When a (010)-oriented scandium vanadate surface [P2/c] (film thickness 5.2 Å) is calculated with HSE06, the computed E_g is 4.52 eV. As measured, bulk ScVO4 (I41/amd) has an optical gap of 3.49 eV (77 K, lowest band of the luminescence excitation spectrum).
When a (001)-oriented Nb4Ru surface [C2/m] (film thickness 8.5 Å) is calculated with HSE03+SOC, the computed E_g is 0.00 eV.
When the (100) surface of Ni2MnGa [I4/mmm] (3.7 Å film) is calculated with PBEsol+DMFT, the computed E_g is 0.00 eV. In experiments on bulk Ni2MnGa (phase not stated), the band gap is 0 eV (metallic, no gap).
When a (110)-oriented Zr2AgIn surface [P4/mmm] (film thickness 6.6 Å) is calculated with HLE17, the computed E_g is 0.00 eV.
When the (111) surface of vacancy-ordered double perovskite Rb2ZrCl6 [Fm-3m] (11.7 Å film) is calculated with r²SCAN, the computed E_g is 4.10 eV.
We ran r²SCAN on Mg3HfTi2Pd6 [Cmmm] and found that its computed E_g is 0.00 eV.
When a (0001) thin film of Sc6Sn2O (~10 Å thick, indexed on the ordered crystal's axes, outermost Sc replaced by Ga) is calculated with PBEsol, the computed E_g is 0.00 eV.
We ran r²SCAN+rVV10 on PdNb2S2Se4 [C2/m] and found that its computed E_g is 0.00 eV.